Simulation summary

Task: estimate the GGA-PBE result for CY₂ electride (#166).
Answer: atomic volume 22.9 Å^3/atom
Measurements on CY2 (R-3m) find a volume of 22.71 Å³/atom (diffraction).

Task: estimate the GGA-PBEsol result for the FeGaMnPt(110) surface (#216) (4.2 Å slab).
Answer: near-Fermi-level density of states (DOS, window half-width ≈ 0.2 eV) 1.330 states/eV per atom, spin polarization around the Fermi energy -66.16 % and highest spin magnetic moment among all atomic sites 4.017 μB

Task: estimate the MACE-MPA-0 (machine-learned potential) result for NbNiSi (#131).
Answer: incompressibility 145 GPa

Q: What does r2SCAN+rVV10 give for the (100) surface of OsO2 (P42/mnm) (6.7 Å film) (remark: doubtful: it includes the strain energy of another functional's geometry)?
A: The surface formation energy is 2.41 J m-2.

Task: estimate the AM05 result for a substitutional Al impurity at the Ga site in ordered In₀.₇₅Ga₀.₂₅As (#160) (1 of 4 replaced) (remark: doubtful: it includes the strain energy of another functional's geometry).
Answer: ΔE_sub -0.17 eV

Task: estimate the r²SCAN result for the FeSi-type OsSi(001) surface (#198) (4.8 Å slab).
Answer: vacuum work function 5.05 eV

Q: What does GGA-PBE give for neutral interstitial Pd in PdRuSi₄ (#166) (vs. pure elements, 24 atoms/cell)?
A: The defect formation energy is -0.31 eV.

Task: estimate the GGA-PBE result for a neutral Ba vacancy in rhombohedral BaTiO3 (R3m) (under +1.2% of biaxial strain in the (0001) plane, 35-atom cell).
Answer: net spin magnetization integrated over the cell 1.938 μB and highest spin magnetic moment among all atomic sites 0.116 μB

Task: estimate the r²SCAN result for the AlInN₅Sc₂Y(010) surface (#44) (6.9 Å slab).
Answer: calculated VBM–CBM gap 1.33 eV

Q: What does r2SCAN+D3(BJ) give for the Cu₃Sn(0001) surface (#194) (10.8 Å slab)?
A: The vacuum work function is 4.65 eV.

Task: estimate the vdW-DF-cx result for the CuIr(112̄0) surface (#166) (6.7 Å slab).
Answer: surface formation energy 3.10 J m-2

Task: estimate the GGA-PBEsol result for the O₂Sn(0001) surface (#152) (8.3 Å slab).
Answer: ionization energy 7.38 eV
In experiments on O2Sn (P42/mnm), the ionisation energy is 7.9 eV.

Q: What does SCAN give for a sheet of ZrSSe (P3m1) (2 layers)?
A: The calculated minimum direct energy gap is 1.494 eV.

Q: What does optB86b-vdW give for a substitutional Ge impurity at the B site in a sheet of BP (1 of 16 replaced) (remark: doubtful)?
A: The ionization energy is 5.11 eV.

Task: estimate the r²SCAN result for a substitutional Si impurity at the As site in ThCr2Si2-type As₂BaRu₂ (1 of 10 replaced) (remark: doubtful: it includes the strain energy of another functional's geometry).
Answer: ΔE_sub 0.34 eV

Task: estimate the EAM (force field) result for body-centered cubic Au.
Answer: atomic volume 16.7 Å^3/atom
Experiment gives Au (Fm-3m) a volume of 16.96 Å³/atom (diffraction).

Q: What does r²SCAN give for a substitutional Nb impurity at the Ti site in ordered Hf₁.₅Ti₀.₅AlC (#156) (1 of 4 replaced)?
A: The near-Fermi-level density of states (DOS, window half-width ≈ 0.4 eV) is 0.307 states/eV per atom.

Q: What does GGA-PBE give for the Nb₂O₅(010) surface (#59) (19.3 Å slab)?
A: The ionization energy is 5.75 eV.
Experiment gives Nb2O5 (phase not stated) an ionisation energy of 7.79 eV.

Q: What does GGA-PBE give for the (110) surface of TiSiO4 (I41md) (4.4 Å film)?
A: The surface formation energy is 0.51 J m-2.

Task: estimate the r²SCAN result for a substitutional N impurity at the O site (next to 1 W) in tetragonal O₃W (#130) (4.17% N doping) (remark: doubtful: the cells may differ in a second way, such as a distortion that only some of them made, so their differences needn't come from the stated change).
Answer: highest spin magnetic moment among all atomic sites 0.449 μB

Q: What does DFT-LDA give for Li₃PSSe₃ (#8)?
A: The E_form is -0.83 eV atom⁻¹.

Task: estimate the PBEsol+D3(BJ) result for the AuBe(001) surface (#198) (4.7 Å slab).
Answer: vacuum work function 3.94 eV

Task: estimate the LAK result for Zn substituting for B in calcite LuBO3 (R-3c) (25% Zn).
Answer: highest spin magnetic moment among all atomic sites 0.280 μB

Task: estimate the WC result for the ordered Mg₀.₅Cd₀.₅Se(112̄0) surface (#160) (4.3 Å slab).
Answer: electron affinity (EA) 3.64 eV

Q: What does GGA-PBEsol give for the AuHf₂(001) surface (#139) (17.3 Å slab)?
A: The vacuum work function is 4.12 eV.

Task: estimate the GGA-PBEsol result for the (100) surface of CaRuO3 (Pnma) (11.1 Å film).
Answer: near-Fermi-level density of states (DOS, window half-width ≈ 0.2 eV) 0.647 states/eV per atom, spin polarization around the Fermi energy -14.70 % and highest spin magnetic moment among all atomic sites 0.826 μB

Task: estimate the rSCAN result for neutral Si on the Ge site (next to 4 Ge) in Ge₃Si₂Sn (#156) (vs. pure elements, 24 atoms/cell) (remark: doubtful: it includes the strain energy of another functional's geometry).
Answer: defect formation energy 0.08 eV

Q: What does SevenNet-l3i5 (machine-learned potential) give for Ti7CN6 (R-3m)?
A: The Voigt–Reuss–Hill shear modulus is 150.0 GPa, the VRH Young's modulus is 383.6 GPa, the elastic stiffness coefficient c11 is 479.1 GPa, the elastic stiffness coefficient c12 is 186.0 GPa, the elastic stiffness coefficient c13 is 196.8 GPa and the elastic stiffness coefficient c33 is 478.0 GPa.

Q: What does GGA-PBE give for the ordered TiSi₀.₅Ge₀.₅(110) surface (#10) (6.8 Å slab)?
A: The vacuum work function is 4.25 eV.

Q: What does GGA-PBE give for the wurtzite SZn(101̄0) surface (6.7 Å slab)?
A: The surface formation energy is 0.37 J m-2.

Task: estimate the GGA-PBEsol result for the neutral Mo vacancy (site 2 of 2) in MoN₂Ti (#156) (vs. pure elements, 32 atoms/cell).
Answer: defect formation energy 1.54 eV

Q: What does GGA-PBEsol give for a (0001)-oriented film of CNb (~9 Å thick, outermost Nb replaced by In)?
A: The calculated VBM–CBM gap is 0.00 eV.